Mg2Cu (space group Fddd); vdW-DF2; average volume per atom: 18.9 Å3/atom [experiment: volume 18.22 Å³/atom (diffraction)]
iridium sesquisulfide (space group Pbcn); vdW-DF2; lattice parameter a: 8.824 Å; b-axis length: 6.245 Å; lattice parameter c: 6.404 Å
A15 Nb3Pb (space group Pm-3n); r2SCAN+D4; magnetic moment: 0.08 μ_B/atom
calcium magnesium silicide (space group Pnma); revPBE+D3; average volume per atom: 21.6 Å3/atom [experiment: volume 22.68 Å³/atom (100 K, diffraction)]